Simulation summary

When Mo2Ir2NiSi4 [#156] is calculated with MS2 (remark: doubtful: it includes the strain energy of another functional's geometry), the formation energy is -0.1 eV per atom. We ran GGA-PBEsol on CoF2 [P42/mnm] (remark: not the ground state) and found that its total magnetic moment per atom is 1.0 Bohr magnetons per atom. When ordered Sn0.75Ge0.25O2 [#3] (+2% uniaxial strain parallel to [010]) is calculated with rigid-ion Morse (force field), the volume per atom is 11 Å³/atom. When Ti2MoCN2 [#44] is calculated with GGA-PBEsol, the electronic DOS in a window of about ±0.2 eV centered on the Fermi energy is 0.409 states/eV per atom. When hexagonal-diamond germanium [#194] is calculated with PET-MAD-S 1.6 (machine-learned potential), the C44 is 30.93 GPa, the Poisson's ratio from the Hill-averaged bulk and shear moduli is 0.237, the empirical Vickers hardness estimate is 5.737 GPa, the aggregate compressional wave velocity VP is 4.589 km/s, the polycrystalline transverse sound velocity is 2.694 km/s and the θD from the mean sound velocity is 312.5 K. Experiment gives Ge (Fd-3m) a Poisson's ratio of 0.278 (close to -s12/s11, cube-axis value), a microindentation hardness of 7.644 GPa, a longitudinal speed of sound of 5.41 km/s and a transverse speed of sound of 3.1 km/s (293 K). Experiment gives Ge (phase not stated) a Debye temperature of 374 K (low-temperature value). When hafnium tetrachloride (HfCl4) [#13] (-0.5% uniaxial strain parallel to [001]) is calculated with PBE+D3(BJ) (remark: doubtful), the directionally averaged hole effective mass (harmonic mean) is 1.688 m0. When ordered Hf0.4Zr0.6N [#12] is calculated with PET-OMat-S (machine-learned potential), the formation energy is -1.8 eV per atom. When HfZrSnS6 [#156] is calculated with GGA-PBE, the formation energy is -0.9 eV per atom. We ran r2SCAN+rVV10 on GaBNP [#156] and found that its volume per atom is 13 Å³/atom. We ran MACE-MPA-0 (machine-learned potential) on pyrochlore indium germanate (ε_biax = +0.5% in the (110) plane) and found that its volume per atom is 11 Å³/atom. When unstrained In2Ge2O7 (C2/m) is measured, the volume is 12.54 Å³/atom (diffraction). We ran GGA-PBE on gallium phosphide (GaP) [#166] and found that its volume per atom is 21 Å³/atom. As measured, GaP (F-43m) has a volume of 20.24 Å³/atom (diffraction). We ran PBE0@PBE on InGaAlN3 [#8] and found that its calculated lowest direct bandgap is 3.050 eV.